Computed values

We ran MACE-MPA-0+D3(BJ) (machine-learned potential) on BiAgAsI (space group R3m) and found that its bulk modulus B$_{0}$ is 39 GPa.
When HfWO$_{4}$ (space group I$\bar{4}$m2) (at 5 GPa) is calculated with PET-MAD-S 1.6 (machine-learned potential), the volume is 12.3 Å³ per atom.
We ran PBEsol on PZT 50/50 (space group R3m) and found that its harmonic mean of the directional hole effective masses is 0.617 m_0.
When ordered In$_{0.5}$Al$_{0.5}$Sb (space group P3m1) is calculated with r2SCAN, the volume is 32.3 Å³ per atom.
We ran r2SCAN on BaCaTi2O6 (space group P4/mmm) (at 8 GPa) and found that its a-axis length is 3.880 Å, its lattice parameter c is 7.742 Å, its crystallographic density D$_{x}$ is 5.259 g/cm^3, its nearest-neighbor distance averaged over all atoms is 2.080 Å, its minimum first-shell coordination distance d$_{min}$ of Ca is 2.666 Å and its d$_{max}$ from Ca to its first coordination shell is 2.743 Å.
We ran PBE on ZnMg$_{5}$O$_{6}$ (space group P2/m) (-1.2% uniaxial strain along [001]) and found that its d$_{max}$ from Mg to its first coordination shell is 2.133 Å and its average strain perpendicular to the loading direction is 0.215 %.
When AgAuMg$_{2}$ (space group Fm$\bar{3}$m) (+1.5% biaxial strain in the (111) plane) is calculated with LDA, the a-axis length is 6.484 Å, the crystallographic density D$_{x}$ is 8.617 g/cm^3, the nearest-neighbor distance averaged over all atoms is 2.762 Å, the minimum first-shell coordination distance d$_{min}$ of Mg is 2.762 Å, the d$_{max}$ from Mg to its first coordination shell is 2.823 Å and the strain along the (111) plane normal is -0.930 %.
We ran LAK on an atomically thin sheet of ordered Hf$_{0.5}$Zr$_{0.5}$S$_{2}$ (+0.75% biaxial strain in its plane) and found that its CBM depth below vacuum is 5.10 eV.
We ran GFN1-xTB (tight binding) on In3PAs2 (space group I-4m2) and found that its wavenumber of the lowest-lying optical phonon at the Brillouin zone centre (negative if imaginary) is 23.62 cm^-1.
When ordered Ge$_{0.25}$Si$_{0.75}$O$_{2}$ (space group C2) (+2.4% biaxial strain in the (001) plane) is calculated with rigid-ion Morse (force field), the strain energy E$_{s}$ is 1.611 meV per atom and the avg. in-plane stress (+ = tension) is 0.605 GPa.
When Al$_{3}$Ga$_{2}$P$_{3}$As$_{2}$ (space group Cm) (-1.5% biaxial strain in the (100) plane) is calculated with SevenNet-0 (machine-learned potential), the volume is 21.4 Å³ per atom.
We ran PBEsol on WSnNa$_{6}$O$_{8}$ (space group P2) (+1.2% biaxial strain in the (001) plane) (remark: doubtful) and found that its harmonic mean of the directional hole effective masses is 2.528 m_0.
When ordered Si$_{0.5}$Sn$_{0.5}$ (space group I$\bar{4}$m2) is calculated with PET-OMat-S (machine-learned potential), the volume is 22.0 Å³ per atom.
We ran PBE on PtRu$_{2}$ (space group P$\bar{3}$m1) (on the lattice of Ru2Co) (remark: doubtful) and found that its Drude plasma energy ħω_p along the c axis is 6.520 eV.
When ordered Si$_{0.5}$Ge$_{0.5}$ (space group R$\bar{3}$m) (+1% uniaxial strain along [11-20]) is calculated with HSE03, the theoretical smallest direct gap is 1.184 eV.
We ran PBEsol on NiFe$_{2}$Mn (space group C2/m) (+2% biaxial strain in the (001) plane, other dimensions held) (remark: doubtful) and found that its DOS near E$_{F}$ (about ±0.2 eV) is 1.472 states/eV per atom, its ⟨v$_{F}$⟩ is 2.388 10⁵ m/s, its spin polarisation near the Fermi level is -11.31 %, its largest atomic spin magnetic moment is 1.774 Bohr magnetons, its strain energy E$_{s}$ is 9.175 meV per atom and its avg. in-plane stress (+ = tension) is 6.822 GPa.
When NiCo$_{2}$Fe (space group P2/m) (on the lattice of FeCo2Pd) is calculated with PBE, the DOS near E$_{F}$ (about ±0.2 eV) is 0.962 states/eV per atom, the ⟨v$_{F}$⟩ is 2.848 10⁵ m/s, the spin polarisation near the Fermi level is -65.07 % and the largest atomic spin magnetic moment is 2.762 Bohr magnetons.
When Ni$_{5}$Pt$_{2}$IrSi$_{8}$ (space group Pm) (+2.4% biaxial strain in the (001) plane) is calculated with r²SCAN+rVV10, the volume is 13.3 Å³ per atom.
When AlHfC$_{2}$ (space group P4/mmm) is calculated with PBEsol, the wavenumber of the lowest-lying optical phonon at the Brillouin zone centre (negative if imaginary) is 166.1 cm^-1.
When an atomically thin sheet of TaBiSe$_{4}$ is calculated with optB88-vdW, the electron work function is 5.74 eV.
We ran HSE03 on α-cristobalite silicon dioxide (+1.5% biaxial strain in the (001) plane) and found that its theoretical smallest direct gap is 7.016 eV. Experimentally, unstrained SiO2 (P42/mnm) has an optical gap of 8.75 eV (single crystal, 290 K, optical absorption threshold).
When Ta$_{8}$N$_{5}$ (space group Cmmm) is calculated with PBE, the volume is 12.7 Å³ per atom.
We ran PET-OMat-S (machine-learned potential) on Ti2AlGaO6 (space group R3) (+1.5% biaxial strain in the (0001) plane) and found that its strain energy E$_{s}$ is 5.344 meV per atom and its avg. in-plane stress (+ = tension) is 5.801 GPa.
When Ta$_{2}$ScYO$_{8}$ (space group Cm) is calculated with SevenNet-0 (machine-learned potential), the volume is 13.4 Å³ per atom.
We ran r2SCAN on PdPtTeSe$_{3}$ (space group Pc) (+3% biaxial strain in the (001) plane) and found that its DOS near E$_{F}$ (about ±0.4 eV) is 0.199 states/eV per atom.
We ran MACE-MPA-0 (machine-learned potential) on Cu2InAl3 (space group Fmm2) and found that its formation energy per atom is -0.06 eV/atom.
When NiPtCo$_{2}$Fe$_{2}$ (space group P4/mmm) is calculated with AM05 (remark: doubtful: it includes the strain energy of another functional's geometry), the formation energy per atom is 0.04 eV/atom.
We ran r2SCAN on Zn$_{3}$Mn (space group Pm$\bar{3}$m) (remark: not the ground state; doubtful) and found that its volume is 13.9 Å³ per atom. Experiment gives Zn3Mn (Pm-3m) a volume of 14.38 Å³/atom (diffraction).
When GaAl2N3 (space group P3m1) is calculated with r2SCAN, the volume is 10.9 Å³ per atom.
We ran HSE06@PBE on Ge5SiN8 (space group F-43m) (+3% uniaxial strain along [111]) and found that its theoretical smallest direct gap is 2.965 eV.
When AlInSc$_{2}$N$_{4}$ (space group P2/m) is calculated with r2SCAN (remark: doubtful: it includes the strain energy of another functional's geometry), the formation energy per atom is -1.34 eV/atom.
When ordered In$_{0.5}$Ga$_{0.5}$Se (space group P$\bar{6}$m2) is calculated with PBEsol, the electron band mass is 0.08 m_0.